{"compound": "γ′-gallium selenide", "method": "HSE06+D3(BJ)", "calculated energy band gap [eV]": 1.7, "experiment": "GaSe (P-6m2): band gap 2.0 eV (300 K)"}
{"compound": "orthorhombic silicon carbide", "space_group": "#44", "method": "PET-MAD-S 1.6 (machine-learned potential)", "remark": "without LO-TO splitting", "ω_max(Γ) [cm-1]": 880, "experiment": "SiC (3C (zinc blende), F-43m): highest zone-centre phonon 797.5 cm⁻¹ (292 K, FTIR reflectance)"}
{"compound": "trigonal SrCaNBr", "space_group": "#164", "method": "GGA-PBEsol", "ε(0)": 15}
{"compound": "Rb3AuCl2", "space_group": "I4/mmm", "method": "r²SCAN", "lowest q = 0 optical phonon frequency ν_opt (minus sign if imaginary) [cm-1]": 22.36}